Computed values

Calculations on ScAlN2 (P4/mmm) (+2.4% biaxial strain in the (100) plane, other dimensions held) with GGA-PBEsol yield a lowest Γ-point phonon frequency excluding acoustic modes (imaginary reported as negative) of -67.58 cm-1.
With MACE-MPA-0 (machine-learned potential), we obtain for C3 Ge1 Pb3 Sn1 (Pmm2, orthorhombic) (-2.25% strain along [100], no Poisson relaxation) a strain energy E$_s$ of 4.213 meV per atom and a σ$_{uniaxial}$ (tensile > 0) of -2.892 GPa.
With GGA-PBE, we obtain for Co1 Fe2 Ni1 (Cm, monoclinic) (under 2.5 GPa pressure) an atomic volume of 11 Å^3/atom.
Calculations on tetragonal germanium disulfide (I$\bar{4}$2d, tetragonal) with DFT-LDA yield an atomic volume of 22 Å^3/atom. In the lab, it shows a volume of 22.88 Å³/atom (diffraction).